Task: estimate the GGA-PBE result for the (11-20) surface of ZnSiN2 (space group R3m) (4.6 Å film).
Answer: ionization energy 5.5 eV

Task: estimate the DFT-LDA result for the (110) surface of double perovskite Cs2AgInF6 (space group Fm-3m) (6.4 Å film).
Answer: ionization energy 6.6 eV

Task: estimate the r²SCAN+rVV10 result for a sheet of Mo2S3Te (space group P21/m) (2 layers).
Answer: ionization energy 6.1 eV

Task: estimate the r²SCAN+D3(BJ) result for the (110) facet of rock-salt sodium hydride (film thickness 6.8 Å).
Answer: ionization energy 4.4 eV

Q: What does vdW-DF-cx give for a free-standing 2D crystal of monoclinic Mo2SSe3 (space group P2/m, #10) (number of layers: 2)?
A: The ionization energy is 5.5 eV.

Task: estimate the GGA-PBEsol result for a free-standing 2D crystal of Hf2Zr2Se3S5.
Answer: ionization energy 5.9 eV

Q: What does PBE0@PBE give for a free-standing 2D crystal of rhombohedral indium(II) telluride (space group R3m, #160) (number of layers: 2)?
A: The ionization energy is 5.6 eV.

Task: estimate the rev-vdW-DF2 result for a sheet of WMoSeTe3 (space group C2/m) (2 layers).
Answer: ionization energy 4.7 eV

Q: What does DFT-LDA give for the (010) facet of orthorhombic calcium zirconium sulfide (space group Pnma, #62) (film thickness 7.4 Å)?
A: The ionization energy is 5.7 eV.

Task: estimate the PW91 result for a free-standing 2D crystal of 2H-tungsten(IV) sulfide (space group P63/mmc, #194) (number of layers: 2).
Answer: ionization energy 5.4 eV
Experiment gives WS2 (R3m) an ionisation energy of 5.74 eV (film, 1 layer).

Q: What does HSE06@PBE give for the (100) facet of tetragonal Ag2InGaSe4 (space group I-4, #82) (film thickness 9.0 Å)?
A: The ionization energy is 6.3 eV.

Task: estimate the r²SCAN result for the (110) surface of MgO (space group Fm-3m) (6.0 Å film).
Answer: ionization energy 4.9 eV
In experiments on MgO (Fm-3m), the ionisation energy is 9.1 eV (UPS).

Q: What does HSE give for the (11-20) surface of Na3Cl2Br (space group P-6m2) (6.0 Å film)?
A: The ionization energy is 7.1 eV.

Task: estimate the DFT-LDA result for a free-standing 2D crystal of ε-gallium monotelluride (number of layers: 2) (remark: doubtful).
Answer: ionization energy 5.0 eV
Experimentally, GaTe (C2/m) has an ionisation energy of 4.95 eV.

Q: What does HSE06@PBE give for the (001) surface of stishovite (SiO2) (space group P42/mnm) (8.0 Å film)?
A: The ionization energy is 8.2 eV.
Experimentally, SiO2 (amorphous) has an ionisation energy of 9.4 eV.

Task: estimate the GGA-PBE result for the (110) facet of zinc-blende SiGe (H-terminated 9.8 Å slab).
Answer: ionization energy 4.6 eV

Q: What does HSE06@PBE give for the (001) facet of K2NiF4-type dibarium stannate (film thickness 13.3 Å)?
A: The ionization energy is 5.0 eV.

Q: What does GGA-PBEsol give for the (010) surface of Al3GaP4 (space group Cm) (5.8 Å film)?
A: The ionization energy is 5.8 eV.

Q: What does PBE+D3(BJ) give for the (11-20) surface of AsP (space group R3m) (9.1 Å film)?
A: The ionization energy is 4.9 eV.

Task: estimate the rev-vdW-DF2 result for a free-standing 2D crystal of rhombohedral MgGeSi2O6 (space group R3, #146) (number of layers: 2) (remark: doubtful).
Answer: ionization energy 3.6 eV

Task: estimate the GGA-PBEsol result for the (010) facet of monoclinic CdZn3O4 (space group Cm, #8) (film thickness 5.0 Å).
Answer: ionization energy 5.9 eV

Task: estimate the PW91 result for the (11-20) facet of CuPt-ordered InGaP2 (space group R3m, #160) (film thickness 6.1 Å).
Answer: ionization energy 5.2 eV

Q: What does GGA-PBE give for the (11-20) facet of rhombohedral Si2CGe (space group R3m, #160) (film thickness 3.4 Å)?
A: The ionization energy is 4.8 eV.

Task: estimate the GGA-PBEsol result for the (100) facet of tetragonal SnSi2Ge3 (space group I-4m2, #119) (H-terminated 8.1 Å slab).
Answer: ionization energy 4.4 eV

Task: estimate the HSE result for the (010) facet of orthorhombic SnGeSi4 (space group Imm2, #44) (H-terminated 4.0 Å slab).
Answer: ionization energy 5.2 eV

Task: estimate the rev-vdW-DF2 result for the (110) facet of β-thorium chloride (film thickness 17.9 Å).
Answer: ionization energy 8.3 eV

Task: estimate the GGA-PBE result for the (11-20) facet of hexagonal SrAuBi (space group P63/mmc, #194) (film thickness 4.9 Å).
Answer: ionization energy 3.9 eV

Task: estimate the GGA-PBEsol result for the (11-20) facet of trigonal ScGaN2 (space group P3m1, #156) (film thickness 8.5 Å).
Answer: ionization energy 4.2 eV

Q: What does HSEsol give for the (11-20) facet of rhombohedral CsNaF2 (space group R-3m, #166) (film thickness 9.5 Å)?
A: The ionization energy is 6.9 eV.

Task: estimate the DFT-LDA result for the (010) facet of monoclinic BeZnSTe (space group Cm, #8) (film thickness 3.9 Å).
Answer: ionization energy 6.0 eV

Q: What does GGA-PBE give for the (11-20) facet of rhombohedral CdInAlO4 (space group R3m, #160) (film thickness 6.7 Å)?
A: The ionization energy is 6.0 eV.

Q: What does HSE06@PBE give for a free-standing 2D crystal of 2H-tungsten(IV) telluride (number of layers: 2)?
A: The ionization energy is 4.7 eV.